Computed values

Calculations on Ca2Ti2SnSiO10 [C2] with DFT-r2SCAN yield a volume of 12.4 Å³/atom.
Calculations on Ta<sub>2</sub>Nb<sub>3</sub>CN<sub>4</sub> [P-6m2] with PET-OMat-S (machine-learned potential) yield a VRH shear modulus G of 201.1 GPa, an E<sub>VRH</sub> of 497.1 GPa, an elastic stiffness constant C<sub>11</sub> of 564.2 GPa, an elastic stiffness constant C<sub>12</sub> of 172.2 GPa, an elastic stiffness constant C<sub>13</sub> of 157.1 GPa and an elastic stiffness constant C<sub>33</sub> of 734.4 GPa.
With LDA (VWN), we obtain for ordered BaGa<sub>0.5</sub>Al<sub>0.5</sub> [R3m] a computed E<sub>g</sub> of 0.00 eV.
Calculations on TiNiSi [P-62m] with DFT-r2SCAN yield an E<sub>f</sub> of -0.83 eV per atom.
Calculations on ordered PtSe<sub>0.5</sub>S<sub>0.5</sub> [Fmmm] (-2.25% [100] uniaxial strain) with PET-OMAD-S (machine-learned potential) yield a ΔE vs. the undeformed cell of 3.428 meV/atom and a σ<sub>uniaxial</sub> (tensile > 0) of -2.433 GPa.
With OFR2, we obtain for Mn<sub>3</sub>Al [Fm-3m] (remark: not the ground state) a net magnetic moment μ of 1.00 Bohr magnetons per atom.
With DFT-PBEsol, we obtain for Rb<sub>2</sub>AgAlBr<sub>6</sub> [Fm-3m] a volume of 29.5 Å³/atom.
Calculations on Mg3Zn3SSe2Te3 [Pm] with r²SCAN-L (remark: doubtful) yield a directionally averaged hole effective mass (harmonic mean) of 0.441 m0.
Calculations on Zr<sub>8</sub>LiPdAg<sub>2</sub> [I4/mmm] with r²SCAN+D3(BJ)-ATM yield a D(E) averaged from about 0.4 eV below to about 0.4 eV above E<sub>F</sub> of 0.668 states/eV per atom.
With rVV10, we obtain for Hf<sub>2</sub>ZrSnSe<sub>8</sub> [P3m1] (sheared by +2.4% between the [11-20] and [0001] axes) a lowest zone-center optical phonon frequency (negative if imaginary) of 13.44 cm⁻¹.
As measured, TaAl3 (I4/mmm) has a resistivity of 141.9 μΩ cm. Calculations on TaAl<sub>3</sub> [Pm-3m] with DFT-r2SCAN yield an intrinsic resistivity at 300 K of 17.6 μΩ cm.
With TASK, we obtain for CsNbO<sub>3</sub> [P4mm] (remark: doubtful) a m<sub>e</sub>* of 0.54 m0.
With PBE0@PBE, we obtain for LiBaAs [P-6m2] a computed E<sub>g</sub> of 1.87 eV.
Calculations on PbSnSSe [R3m] (pressure: 1.5 GPa) with DFT-HSE06 yield a computed E<sub>g</sub> of 0.21 eV.
As measured, AgTlSe2 (phase not stated) has a band gap of 0.72 eV. With DFT-PBEsol, we obtain for AgTlSe2 [R-3m] a computed E<sub>g</sub> of 0.00 eV.
Experiment gives Si (Fd-3m) a volume of 20.02 Å³/atom (300 K, diffraction). With GFN1-xTB (tight binding), we obtain for hexagonal diamond Si [P63/mmc] a volume of 22.0 Å³/atom.
Calculations on SrBa<sub>2</sub>PbTeSe<sub>3</sub> [Pm] with DD-r²SCANH yield a computed smallest valence-to-conduction band gap at the same k-point of 3.335 eV.
Calculations on ScRh<sub>2</sub>PtB [P4/mmm] (in the ScRh<sub>2</sub>NiB lattice) with DFT-r2SCAN yield a D(E) averaged from about 0.2 eV below to about 0.2 eV above E<sub>F</sub> of 0.071 states/eV per atom.
With PBEsol+DMFT, we obtain for Zr<sub>3</sub>NbO<sub>8</sub> [P-43m] a maximum long-time d-shell magnetic moment in the paramagnetic phase of 0.892 μB and a largest equal-time local magnetic moment of any d shell of 1.485 μB.
Calculations on Zn<sub>2</sub>Hg<sub>2</sub>SeTe<sub>3</sub> [P3m1] with SG4 yield a lowest zone-center optical phonon frequency (negative if imaginary) of 20.16 cm⁻¹.
With TASK, we obtain for barium monoferrite (BaFe<sub>2</sub>S<sub>4</sub>) [I4/m] a net magnetic moment μ of 0.00 Bohr magnetons per atom.
With DFT-r2SCAN, we obtain for Zr<sub>2</sub>GaS<sub>4</sub> [P2/m] an E<sub>f</sub> of -1.48 eV per atom.
In the lab, Sc2Se3 (Fddd) shows a band gap of 2.13 eV. With revPBE0, we obtain for Sc<sub>2</sub>Se<sub>3</sub> [Immm] a computed smallest valence-to-conduction band gap at the same k-point of 2.932 eV.
With PET-MAD-S 1.6+D3(BJ) (machine-learned potential), we obtain for Mg5HgO6 [Amm2] a volume of 11.9 Å³/atom.